DFT results

compound & space group & system & theory & remark & result & experiment \\
\hline
Ba$_2$ZnGa & P4/mmm, No. 123 & - & PBEsol & - & enthalpy of formation -0.23 eV per atom & - \\
SrCu2GaSn & Imm2 & on the lattice of SrAg2GaSn & r2SCAN & - & theoretical energy band gap 0.00 eV & - \\
BeCd$_2$ZnTe$_4$ & I-4, No. 82 & - & PBEsol & - & Debye temperature (elastic) 206.4 K & - \\
Nb1 O10 P2 Sb1 & P4mm & under biaxial strain of -0.8% in the (001) plane & HISS+SOC & - & theoretical minimum vertical band gap 4.659 eV & - \\
CdSnSSe & R-3m, No. 166 & - & PET-MAD-S 1.6 (machine-learned potential) & - & bulk modulus 61 GPa & - \\
In$_4$GaN$_5$ & I-4, No. 82 & - & r2SCAN & - & wavenumber of the lowest-lying optical phonon at the Brillouin zone centre (negative if imaginary) 124.3 cm⁻¹; directionally averaged lattice thermal conductivity κ$_L$ at 300 K 56.33 W/(m·K); κ$_{ph}$(300 K) perpendicular to the c axis 56.66 W/(m·K); lattice contribution to the c-axis thermal conductivity at 300 K 55.69 W/(m·K); average κ$_L$ at 300 K (isotopically pure) 57.03 W/(m·K) & In0.80Ga0.20N (alloy, P63mc): thermal conductivity = 5.3 W/(m K) (film, 723 nm, 295 K, time-domain thermoreflectance), thermal conductivity = 5.1 W/(m K) (film, 302 nm, 295 K, time-domain thermoreflectance) \\
zinc monoxide & I4/m, No. 87 & - & PBEsol & without LO-TO splitting & maximum zone-center phonon frequency (no LO-TO splitting) 635 cm⁻¹ & ZnO (P63mc): highest zone-centre phonon = 551.7 cm⁻¹ (single crystal, 10 K, inelastic neutron scattering) \\
LaHfNbO$_6$ & P-31c, No. 163 & +1% equibiaxial strain in (0001), other strain components zero & LDA & - & theoretical energy band gap 3.74 eV & - \\
GaPS2TeSe & P1 & - & PBEsol & - & wavenumber of the lowest-lying optical phonon at the Brillouin zone centre (negative if imaginary) 58.92 cm⁻¹; mean clamped-ion dielectric constant 8.306; zero-frequency electronic refractive index (directional average) 2.882 & - \\
Mg6CdZn & I4/mmm & - & r2SCAN & - & mean atomic volume 21.0 Å3/atom & - \\
Pb$_2$ZrNbO$_6$ & R3m, No. 160 & - & LDA & - & mean atomic volume 13.5 Å3/atom & - \\
Ru$_2$CuAl$_3$ & Cmmm, No. 65 & at 7.5 GPa & PBEsol & without LO-TO splitting & maximum zone-center phonon frequency (no LO-TO splitting) 415 cm⁻¹ & - \\
HfZr$_4$MoN$_6$ & P3m1, No. 156 & - & r2SCAN & - & phonon-limited in-plane resistivity ρ$_{ab}$ at 300 K 130.7 micro-ohm cm; phonon-limited electrical resistivity ρ$_c$ at 300 K 140.4 micro-ohm cm; total EPC strength λ 0.924; electronic MFP λ$_e$ (T = 300 K) 3.577 nm & - \\
Ba2ScFeO6 & Fm-3m & - & PBEsol & not the ground state; without LO-TO splitting & maximum zone-center phonon frequency (no LO-TO splitting) 710 cm⁻¹ & - \\
Y$_2$PdZnO$_6$ & R-3, No. 148 & - & MN12-SX & - & theoretical energy band gap 3.95 eV & - \\
Au$_2$PdInSb & P3m1, No. 156 & - & HSE06 & - & enthalpy of formation -0.14 eV per atom & - \\
Cs2NaAlF6 & Fm-3m & - & HSE06 & - & theoretical minimum vertical band gap 9.056 eV & - \\
Ta$_3$NbRh$_4$In$_2$ & Amm2, No. 38 & - & LDA & doubtful: it includes the strain energy of another functional's geometry & enthalpy of formation -0.38 eV per atom & - \\
ZnZrIrNi & F-43m, No. 216 & - & rSCAN & - & DOS near E$_F$ (about ±0.2 eV) 0.616 states/eV per atom; mean Fermi speed 4.462 10⁵ m/s & - \\
Mo$_3$S$_4$Se$_2$ & P3m1, No. 156 & - & rev-vdW-DF2 & - & enthalpy of formation -0.70 eV per atom & - \\
In$_7$N$_3$Sb$_4$ & R3, No. 146 & at 2 GPa & PBEsol & without LO-TO splitting & maximum zone-center phonon frequency (no LO-TO splitting) 503 cm⁻¹ & - \\
rubidium niobate & R3m, No. 160 & in the KNbO$_3$ lattice & HSE06 & - & wavenumber of the lowest-lying optical phonon at the Brillouin zone centre (negative if imaginary) 175.3 cm⁻¹ & - \\
KRb3Cl4F4 & Amm2 & +5.4% shear strain between [001] and [100] & M08-HX & - & theoretical energy band gap 7.78 eV & - \\
SmRh$_3$C & Pm-3m, No. 221 & - & HISS & - & DOS near E$_F$ (about ±0.4 eV) 0.924 states/eV per atom; DOS spin polarization near E$_F$ 85.76 %; largest atomic spin magnetic moment 5.256 μB & - \\
RbLiSnCl$_6$ & P312, No. 149 & +1.6% equibiaxial strain in (0001), other strain components zero & PBEsol & without LO-TO splitting & maximum zone-center phonon frequency (no LO-TO splitting) 309 cm⁻¹ & - \\
Hf$_3$ZrS$_2$Se$_4$Te$_2$ & Cm, No. 8 & - & HSE06+D3(BJ) & - & enthalpy of mixing ΔH$_{mix}$ from the Pm end members Zr$_2$SSe$_2$Te and Hf$_2$SSe$_2$Te 1.423 meV atom⁻¹ & - \\
hexagonal C40 titanium disilicide & - & - & PBEsol & - & mean atomic volume 13.8 Å3/atom & TiSi2 (Fddd): volume = 14.14 Å³/atom (diffraction) \\
Hf$_2$MoPd & P4/mmm, No. 123 & - & HSE06 & - & mean atomic volume 18.2 Å3/atom & - \\
HfCu2 & P6/mmm & +1.5% biaxial strain in the (0001) plane & SG4 & - & mean atomic volume 14.7 Å3/atom & - \\
NaNCO & Cmcm, No. 63 & - & evGW0@PBEsol & - & theoretical energy band gap 8.36 eV & - \\
SnGe$_4$C & I-4m2, No. 119 & - & WC & - & enthalpy of formation 0.49 eV per atom & - \\
TiMo$_2$ & Fmmm, No. 69 & - & r2SCAN & - & mean atomic volume 15.8 Å3/atom & - \\